Calculated properties

ordered Mg0.25Zn0.75O (space group P3m1, trigonal), under biaxial strain of -2.4% in the (0001) plane
functional: PBE
strain energy: 9.940 meV/atom
⟨σ∥⟩ (tension positive): -5.337 GPa

orthorhombic NiGe, under biaxial strain of +0.75% in the (001) plane
functional: PET-OMAD-S (machine-learned potential)
strain energy: 0.988 meV/atom
⟨σ∥⟩ (tension positive): 1.590 GPa

FePt (space group R-3m, rhombohedral)
functional: revTPSS
remark: doubtful: it includes the strain energy of another functional's geometry
formation energy: -0.1 eV per atom
experimental value: FePt (P4/mmm): formation enthalpy -45.9 kJ/mol, or -0.238 eV per atom (give or take 0.02)

SnGe6SeTe6 (space group Cm, monoclinic), +3% strain applied along the [100] axis
functional: PBE
theoretical band-gap energy: 0.4 eV

1T-TiSe2
functional: PBE+D3(BJ)
electronic DOS in a window of about ±0.2 eV centered on the Fermi energy: 0.314 states/eV per atom
mean carrier speed at the Fermi energy: 4.187 10⁵ m/s
directionally averaged bare plasma frequency: 2.789 eV
bare in-plane plasma frequency ωp,ab: 3.078 eV
orientation-averaged ρλ product: 30.66 10⁻¹⁶ Ω m²
product of resistivity and electron mean free path in the ab plane: 25.28 10⁻¹⁶ Ω m²
experimental value: plasma energy 0.992 eV (single crystal, in the basal plane, 300 K, Drude-Lorentz fit to infrared reflectance)

Mn4N (space group Pm-3m, cubic)
functional: r2SCAN
remark: doubtful
V/N: 13 Å³/atom
experimental value: volume 11.57 Å³/atom (diffraction)

Sn2CdCuO6 (space group R3, rhombohedral)
functional: MACE-MPA-0 (machine-learned potential)
remark: without LO-TO splitting
highest Γ-point phonon frequency: 552 cm-1

AlCu2Ir (space group P4/mmm, tetragonal)
functional: PBE
ρ_calc: 10.95 g/cm3
average distance from each atom to its closest neighbor: 2.564 angstrom
a-axis lattice constant: 3.089 angstrom
cell parameter along the c axis: 5.505 angstrom
average distance from the Ir site to its 14 nearest neighbors: 2.773 angstrom

ordered InP0.8As0.2 (space group R3m, rhombohedral), under biaxial strain of -3% in the (0001) plane
functional: PBE+D3
strain energy: 19.87 meV/atom
⟨σ∥⟩ (tension positive): -4.123 GPa

Ru4AlGaO8 (space group F-43m)
functional: PBEsol
theoretical band-gap energy: 0.0 eV

GaInO3 (space group R-3, rhombohedral), +1.6% strain applied along the [0001] axis
functional: HSE06+D3(BJ)
theoretical lowest direct band-gap energy E_dir: 3.501 eV
experimental value: unstrained GaInO3 (β-Ga2O3 type, C2/m): band gap 3.3 eV (approximate)

ZrAl2CaO6 (space group R32, rhombohedral)
functional: rigid-ion Morse (force field)
V/N: 10 Å³/atom

PtZrS4 (space group P2/m, monoclinic), +3% strain applied along the [010] axis
functional: r²SCAN+SOC
theoretical band-gap energy: 0.7 eV

Pt2CoFe2 (space group I4mm, tetragonal)
functional: PET-OMat-S (machine-learned potential)
compression modulus: 190 GPa

Hf2PbCaO6 (space group P4/mmm, tetragonal)
functional: r2SCAN
remark: doubtful
hole effective mass (harmonic mean over directions): 1.910 m_0

beta-FeP4 (space group C2/c), -4.5% biaxial strain in the (001) plane
functional: r2SCAN
theoretical band-gap energy: 1.1 eV
experimental value: unstrained FeP4 (monoclinic, P21/c): band gap 0.32 eV (300 K, thermal gap, twice the resistivity activation energy, resistivity vs temperature)

AlAg2Li (space group Fm-3m, cubic)
functional: PBE
electronic DOS in a window of about ±0.2 eV centered on the Fermi energy: 0.278 states/eV per atom
mean carrier speed at the Fermi energy: 12.03 10⁵ m/s

smithsonite (ZnCO3), under biaxial strain of -3% in the (10-10) plane
functional: PBE
remark: doubtful
⟨σ∥⟩ (tension positive): -6.191 GPa

Sn2Ni2Cu3Ag (space group Amm2, orthorhombic)
functional: PBE
V/N: 15 Å³/atom

rutile WO2 (space group P42/mnm)
functional: PBEsol
electronic DOS in a window of about ±0.2 eV centered on the Fermi energy: 0.253 states/eV per atom

InAuO (space group Cmme), -2.25% biaxial strain in the (001) plane, other dimensions held
functional: PBE
electronic DOS in a window of about ±0.2 eV centered on the Fermi energy: 0.081 states/eV per atom
strain energy: 7.785 meV/atom
⟨σ∥⟩ (tension positive): -2.427 GPa

NiCoRu2Si8 (space group C2/m, monoclinic)
functional: MACE-MPA-0 (machine-learned potential)
remark: without LO-TO splitting
highest Γ-point phonon frequency: 444 cm-1

TaSe2, free-standing 2D crystal, in-plane uniaxial ε = -2%, ⊥ shortest lattice translation
functional: WC
electronic DOS in a window of about ±0.2 eV centered on the Fermi energy: 0.793 states/eV per atom
strain energy: 3.867 meV/atom
uniaxial stress (tension positive): -1.810 N/m

NiPt2IrSi4 (space group Pm, monoclinic)
functional: PBE
shortest bond length from Si to its first coordination sphere: 2.368 angstrom
longest center-to-vertex distance in the Si coordination polyhedron: 2.794 angstrom